Computed values

With MEAM (force field), we obtain for L12 FePt3 (+0.8% biaxial strain in the (001) plane) (remark: not the ground state) a volume of 14.3 Å³ per atom. Experiment gives unstrained FePt3 (Pm-3m) a volume of 14.42 Å³/atom (diffraction).
Calculations on trigonal Mn2Rh3Ge in P-3m1 (at 6 GPa) with HSE06 yield a volume of 13.5 Å³ per atom.
With WC, we obtain for CoIn2 in Fddd (+1.5% uniaxial strain along [001]) a density of states within about 0.4 eV of the Fermi level of 0.948 states/eV per atom.
Calculations on monoclinic Cs2TiF2Br4 in C2/m with PET-MAD-S 1.6 (machine-learned potential) yield a volume of 32.2 Å³ per atom.
With PBEsol, we obtain for IrNiPd4 in Amm2 a longest distance from Ir to its first shell of neighbours of 2.743 Å.
With r2SCAN+D4, we obtain for carbon tetrafluoride phase II (at 4 GPa) an electron effective mass of 0.65 electron masses.
Calculations on tetragonal NaClF in I4/mmm (+0.8% biaxial strain in the (110) plane) with PBEsol yield a hole mass (harmonic mean over directions) of 1.738 m_e, an energy relative to the unstrained cell of 0.195 meV/atom and a mean in-plane stress, positive in tension of 0.441 GPa.
With PBEsol, we obtain for cubic uranium trisilicide in Pm-3m a density of states within about 0.2 eV of the Fermi level of 0.770 states/eV per atom, a mean Fermi velocity of 4.402 10⁵ m/s, a shear modulus (Hill average) of 111.3 GPa, a Young's modulus (Hill average) of 266.2 GPa, an elastic constant C11 of 265.1 GPa and an elastic constant C12 of 86.36 GPa.